Calculations on Ba₄Y₂Cu₆NiO₁₅ in #65 with r2SCAN yield a cell volume per atom of 13.4 Å^3/atom.
Calculations on Mg₂TiO₂(BO₃) in #55 with r2SCAN+U yield a cell volume per atom of 9.8 Å^3/atom.
With r2SCAN+U, we obtain for K₃V₃O₈ in #164 a cell volume per atom of 14.5 Å^3/atom.
Calculations on defect pyrochlore CsW₂O₆ (without spin polarization) with r2SCAN+rVV10 yield a cell volume per atom of 15.2 Å^3/atom.
With r2SCAN+rVV10, we obtain for Cu₄ZrTe₄ in #121 a cell volume per atom of 24.4 Å^3/atom.
Calculations on NbAl31Bi16Sb16 in C2 with r2SCAN+rVV10 yield a cell volume per atom of 30.6 Å^3/atom.
Calculations on ZrGe in Cmcm with r2SCAN yield a cell volume per atom of 18.8 Å^3/atom.
With r2SCAN, we obtain for CuCd₂GaSe₄ in #121 a cell volume per atom of 25.2 Å^3/atom.
With r2SCAN+rVV10, we obtain for OsAl15Bi8As8 in C2 a cell volume per atom of 26.7 Å^3/atom.
With r2SCAN, we obtain for K₆Zn₄O₆(O₂) in #2 a cell volume per atom of 18.3 Å^3/atom.
Calculations on HeW₄₄Mo₂₀ in #8 (without spin polarization) with r2SCAN yield a cell volume per atom of 15.7 Å^3/atom.
With r2SCAN+rVV10, we obtain for La₂Rh₃Sn₅ in #72 a cell volume per atom of 22.5 Å^3/atom. In experiments on it, the volume is 22.12 Å³/atom (diffraction).
With r2SCAN+rVV10, we obtain for SnB₂S₄ in #66 a cell volume per atom of 18.4 Å^3/atom.
With r2SCAN, we obtain for Ba₂PdO₄ in #139 a cell volume per atom of 15.6 Å^3/atom.
Calculations on RbYTe2 in P63/mmc with r2SCAN+rVV10 yield a cell volume per atom of 37.0 Å^3/atom.
Calculations on BaPdIn2Sn in I4mm with r2SCAN yield a cell volume per atom of 27.1 Å^3/atom.